DFT results

DD-r²SCANH gives IBr (iodine monobromide) (P21/c) a calculated direct band gap of 2.291 eV. LDA predicts that Ga2AlAsSe3 (Cm) has a V/N of 23.4 Å^3/atom. GAM predicts that NiSi2 (nickel disilicide) (Fm-3m) (+2.4% isotropic strain within the (111) plane) has a basal-plane ρλ of 11.65 10⁻¹⁶ Ω m² and a (ρλ)_c of 13.51 10⁻¹⁶ Ω m². HSE gives TaNb5C3 (R3) a calculated bandgap energy of 0.00 eV. HSE gives ordered Ga0.5Al0.5N (Cm) a calculated bandgap energy of 4.29 eV. SCAN+rVV10 predicts that AlB2-type zirconium diboride (uniaxial strain ε = -1.6% along [1-100]) has a V/N of 10.1 Å^3/atom. As measured, unstrained ZrB2 (P6/mmm) has a volume of 10.18 Å³/atom (diffraction). GGA-PBEsol gives YHfN2 (R-3m) a resistivity ρ at 300 K of 10.7 μΩ·cm. GGA-PBEsol predicts that W2Sn2Te5Se3 (Pm) has an average DOS within approximately ±0.4 eV of the Fermi level of 0.364 states/eV per atom. PET-OMAD-S (machine-learned potential) predicts that GaBAsSb (Pmm2) has a Voigt–Reuss–Hill shear modulus of 41.93 GPa, a Young's modulus (Voigt–Reuss–Hill average) of 106.9 GPa, a ν (Hill average) of 0.275, a Vickers hardness (empirical model) of 6.331 GPa, a longitudinal wave velocity of the polycrystalline aggregate of 4.859 km s⁻¹ and a shear sound speed (polycrystalline) of 2.708 km s⁻¹. LDA gives ordered Zn0.5Cd0.5Te (Pmc21) a calculated bandgap energy of 0.94 eV. r²SCAN predicts that SnSbO2I (I4mm) has a calculated direct band gap of 2.024 eV. LAK gives Y2SiSe (I41/amd) an average DOS within approximately ±0.2 eV of the Fermi level of 0.113 states/eV per atom. MACE-MPA-0 (machine-learned potential) predicts that Ti2PtAu (P4/mmm) has a heat of formation of -0.60 eV atom⁻¹. r²SCAN+D3(BJ) gives InAlB2P4 (Pmm2) (at p = 7.5 GPa) a calculated direct band gap of 0.527 eV. LDA predicts that Cd2SnGeAs4 (I-42m) has an average DOS within approximately ±0.4 eV of the Fermi level of 0.160 states/eV per atom. optB88-vdW predicts that Mg5Co (P4/mmm) has a heat of formation of 0.05 eV atom⁻¹. PET-MAD-S 1.6 (machine-learned potential) predicts that Be2TeSe (Cmmm) has a V/N of 20.8 Å^3/atom. HSE12s predicts that TiVMoTe6 (Cm) has an average DOS within approximately ±0.4 eV of the Fermi level of 0.365 states/eV per atom. GGA-PBEsol predicts that CsKZrF6 (P312) (remark: without LO-TO splitting) has a top zone-centre optical mode of 559 1/cm. r²SCAN+D3(BJ)-ATM predicts that Ti2NbMg (P4/mmm) has a calculated bandgap energy of 0.00 eV. PET-OMat-S (machine-learned potential) gives AgSbS (Pmn21) a V/N of 23.7 Å^3/atom. r²SCAN gives InBiO2 (P63/mmc) a lattice parameter a of 3.352 angstrom, a cell length c of 13.81 angstrom, a ρ_calc of 8.789 g/cm3 and an average nearest-neighbour interatomic distance of 2.255 angstrom. GGA-PBEsol predicts that BaAu2Sn2 (P21/m) (remark: without LO-TO splitting) has a top zone-centre optical mode of 155 1/cm. PBE0+SOC gives SrHfO3 (C2/m) a calculated bandgap energy of 5.99 eV. In the lab, SrHfO3 (cubic perovskite, Pm-3m) shows a band gap of 6.1 eV. AM05 gives MgGaTlSe2Te2 (C2) (+4.5% shear strain between [001] and [010]) an elastic strain energy of 3.283 meV atom⁻¹ and a stress in shear of 0.754 GPa. GGA-PBEsol predicts that TlInO2 (R-3m) has a heat of formation of -1.22 eV atom⁻¹. WC predicts that KBiTe2 (R3m) has a calculated bandgap energy of 0.92 eV. WC gives Ca2GeSe3 (P-3m1) an electron band mass of 0.23 m_0. GGA-PBEsol gives Zr5CN4 (P-6m2) a heat of formation of -1.27 eV atom⁻¹. MACE-MPA-0 (machine-learned potential) predicts that TiVCr4 (F-43m) (in the TiTaCr4 lattice) has a softest optical mode frequency at q = 0 (negative if unstable) of 146.1 1/cm. GGA-PBEsol gives ordered VW0.5Mo0.5 (Fm-3m) (in the Ta2WMo lattice) (remark: without LO-TO splitting) a top zone-centre optical mode of 218 1/cm. GGA-PBEsol predicts that Zr2Ti2SnSb (I4mm) (in the Zr2Ti2BiSb lattice) (remark: without LO-TO splitting) has a top zone-centre optical mode of 290 1/cm.